DFT results

- HfZrCr3N5 (Imm2), on the lattice of HfZrTi3N5: DFT-PBE magnetic moment 0.81 μ_B/atom
- Fe₂AsBr (R-3m): AM05 magnetic moment 1.00 μ_B/atom
- TiV₃O₈ (Cm), -2.4% biaxial strain in the (001) plane: DFT (r2SCAN) magnetic moment 0.25 μ_B/atom
- Co₈BN (P-42m): DFT-PBEsol magnetic moment 0.84 μ_B/atom
- tetragonal rutile vanadium(IV) oxide: LDA+U magnetic moment 0.33 μ_B/atom
- CoFe (R-3m), +1.5% uniaxial strain along [0001]: DFT-PBEsol magnetic moment 2.01 μ_B/atom; vs experiment: unstrained CoFe (Pm-3m): saturation moment per atom = 2.5 μB (0 K)
- HgMnTe₂ (Cm), on the lattice of CdMnTe2: WC magnetic moment 0.00 μ_B/atom
- SmB₅P (P4mm): DFT (r2SCAN) magnetic moment 0.82 μ_B/atom
- Fe5B2Si (I4/mcm), on the lattice of Mo5B2Si: DFT-PBEsol magnetic moment 1.35 μ_B/atom; vs experiment: unstrained Fe5B2Si (tetragonal Cr5B3 type, I4/mcm): saturation moment per atom = 1.133 μB (ceramic, 5 K, SQUID magnetometry)
- ordered W₀.₅Mo₀.₅Co₃ (P-6m2), at 2.5 GPa: DFT-PBE magnetic moment 0.12 μ_B/atom
- LiMnRhO₄ (Imma): DFT-PBEsol magnetic moment 0.43 μ_B/atom
- LaY₂TiO₆ (P3m1): DFT-PBE magnetic moment 0.10 μ_B/atom
- Co₂ZrSnH₆ (Amm2), spins alternating (100) planes: DFT-PBE magnetic moment 0.05 μ_B/atom
- La₂Mn₃Ge₂Si₄ (Cmcm): DFT-PBE magnetic moment 0.47 μ_B/atom
- BaSrRu₂O₆ (P4/mmm), +1% uniaxial strain along [110]: DFT-PBE magnetic moment 0.38 μ_B/atom
- HfVTiO6 (P3m1), at 15 GPa: DFT (LDA) magnetic moment 0.11 μ_B/atom
- CoAgGa (P3m1), spins alternating (0001) planes: vdW-DF-cx magnetic moment 0.00 μ_B/atom
- TiMn₃O₆ (R3): HSEsol magnetic moment 0.30 μ_B/atom
- FeNiB₂ (Amm2): DFT-PBE magnetic moment 0.29 μ_B/atom
- Ce₂YLuO₆ (P3m1): DFT-PBEsol magnetic moment 0.20 μ_B/atom
- KFeS₂ (potassium iron disulfide) (C2), on the lattice of KFeSe2: DFT-PBEsol magnetic moment 0.00 μ_B/atom
- NaCrSiO₄ (P2₁3): DFT (r2SCAN) magnetic moment 0.43 μ_B/atom
- Sr2HfRuO6 (C2/m): vdW-DF-cx magnetic moment 0.20 μ_B/atom
- MnMoP2 (P-6m2), at 3 GPa: rVV10 magnetic moment 0.00 μ_B/atom
- Gd₂Fe₁₅Co₂ (R-3m): PBE+U magnetic moment 1.27 μ_B/atom
- MgAg₅VO₆ (P-31c): PBE+U magnetic moment 0.00 μ_B/atom
- CuCr₂Mn₂O₈ (Cmce): DFT (r2SCAN) magnetic moment 0.91 μ_B/atom
- NiHfO₃ (R-3), on the lattice of NiTiO3: AM05 magnetic moment 0.40 μ_B/atom
- V₄Cr₂O₉F₃ (Amm2): PBE+U magnetic moment 0.61 μ_B/atom
- AuInCr4S8 (F-43m): DFT-PBEsol magnetic moment 0.85 μ_B/atom
- Ni₄TiAl₃ (Im-3m), on the lattice of Ni4Al3Sn: DFT-PBEsol magnetic moment 0.00 μ_B/atom
- MnVAsSb (P3m1), at 2 GPa: DFT-PBEsol magnetic moment 0.84 μ_B/atom